DFT results

Calculations on Ti5CrGa2 (P-4m2) with r²SCAN yield a formation energy of -0.28 eV/atom.

With r²SCAN, we obtain for Ca2Nb2O7 (Cmc21) a formation energy of -3.18 eV/atom. When Ca2Nb2O7 (P21) is measured, the formation enthalpy is -3346 kJ/mol, or -3.153 eV/atom (298.15 K).

Calculations on VTiF6 (#148) with r2SCAN+U yield a formation energy of -3.45 eV/atom.

With r²SCAN, we obtain for Cu2Au3Al2 (C2/m) a formation energy of -0.20 eV/atom.

With r²SCAN, we obtain for PdRh2Ca6 (#71) a formation energy of -0.37 eV/atom.

Calculations on ZnPt4Ca2Sb3 (#115) with r²SCAN yield a formation energy of -0.80 eV/atom.

Calculations on Rb3P2Cl9 (#164) with r2SCAN+rVV10 yield a formation energy of -1.47 eV/atom.

Calculations on BaLiTe2 (#129) with r2SCAN+rVV10 yield a formation energy of -1.47 eV/atom.